Simulation summary

formula	space group	case	functional	remark	result	experiment
AuSe₂	Pnnm, orthorhombic	-	GGA-PBE	-	V/N 27 Å³/atom	-
HfSnTe4	I-4	-1.2% biaxial strain in the (001) plane	PBE0@PBE	-	theoretical energy gap 1.5 eV	-
ordered Ge₀.₆₂₅Si₀.₃₇₅	P3m1, trigonal	ε_[11-20] = -0.8%, uniaxial	GGA-PBEsol	-	min. optical phonon freq. at Γ (imag. as negative) 51.69 cm⁻¹	-
clinopyroxene MgGeO3	C2/c	-	TPSS	-	theoretical energy gap 2.5 eV	MgGeO3 (Pbca): optical gap 5.68 eV (polycrystal, 295 K, diffuse reflectance)
In₂AlP₂As	P3m1, trigonal	-	GFN1-xTB (tight binding)	-	K0 64 GPa	-
HfW₃Mo₂N₆	C2/m, monoclinic	pressurized to 4 GPa	PW91	-	density of states within about 0.4 eV of the Fermi energy 0.373 states/eV per atom	-
polar orthorhombic ZrO₂	-	-	PET-OMAD-S (machine-learned potential)	-	V/N 11 Å³/atom	volume 11.28 Å³/atom (diffraction)
ordered WS₀.₇₅Se₁.₂₅	P3m1, trigonal	(0001) in-plane biaxial strain of -2%	PET-MAD-S 1.6+D3(BJ) (machine-learned potential)	-	strain energy Es 13.25 meV atom⁻¹; mean biaxial stress (tension positive) -5.418 GPa	-
Te4Se5	P1	P1 order with 67% unlike pairs	GGA-PBEsol	-	V/N 28 Å³/atom	-
AuInO3	C2/c	-	GGA-PBE	doubtful	directionally averaged hole effective mass (harmonic mean) 1.841 m0	-
MgZnO2	P3m1	P3m1 order with 33% unlike pairs	GGA-PBEsol	-	relative energy vs. the P3m1 ordering with 17% heteroatomic pairs -2.435 meV atom⁻¹	-
La₂AuZn	P4/mmm, tetragonal	(001) in-plane biaxial strain of +1.6%	r²SCAN	-	density of states within about 0.2 eV of the Fermi energy 0.837 states/eV per atom	-
Tl₄O₃	-	isolated sheet, both in-plane lattice constants changed by +2%	LAK	-	valence band maximum below the vacuum level 4.8 eV	-
Sn2ZrS3Se3	P3m1	-	PBE+D3(BJ)	-	me* 0.51 m0	-
ordered Ga₀.₈Al₀.₂P	R3m, rhombohedral	applied [11-20]–[1-100] shear of +2.25%	GFN1-xTB (tight binding)	-	strain energy Es 1.489 meV atom⁻¹; shear stress component 0.954 GPa	-
rock-salt BaO	-	-	GGA-PBE	-	V/N 22 Å³/atom	-
ZnPbSe2	P4mm	-	WC	-	density of states within about 0.2 eV of the Fermi energy 0.244 states/eV per atom; average Fermi velocity 5.774 10⁵ m/s	-
ordered Hf₁.₅Ti₀.₅NbN₃	C2/m, monoclinic	ε_[001] = +3%, uniaxial	r²SCAN	-	density of states within about 0.4 eV of the Fermi energy 0.349 states/eV per atom; strain energy Es 10.57 meV atom⁻¹; uniaxial stress (tension positive) 10.36 GPa	-
novgorodovaite (CaCH₂O₃Cl)	-	(001) in-plane biaxial strain of -1.5%	PET-OMat-S+D3(BJ) (machine-learned potential)	-	strain energy Es 2.464 meV atom⁻¹; mean biaxial stress (tension positive) -2.281 GPa	-
Sn₇Si₅	P3m1, trigonal	(0001) in-plane biaxial strain of -3%	PET-OMAD-S (machine-learned potential)	-	V/N 27 Å³/atom	-
V₂MoS₆	P4₂/mnm, tetragonal	pressurized to 5 GPa	r²SCAN+rVV10	-	density of states within about 0.4 eV of the Fermi energy 0.662 states/eV per atom	-
Mo4S7Se	P3m1	-4.5% biaxial strain in the (0001) plane	PBE+D3(BJ)	-	out-of-plane strain normal to (0001) 1.688 %	-
thiospinel FeIn₂S₄	-	ε_[001] = +3.6%, uniaxial	GGA-PBEsol	-	magnetization M 0.6 Bohr magnetons per atom	-
Sn2GeSi5	P3m1	-	GGA-PBEsol	-	ΔHf 0.1 eV/atom	-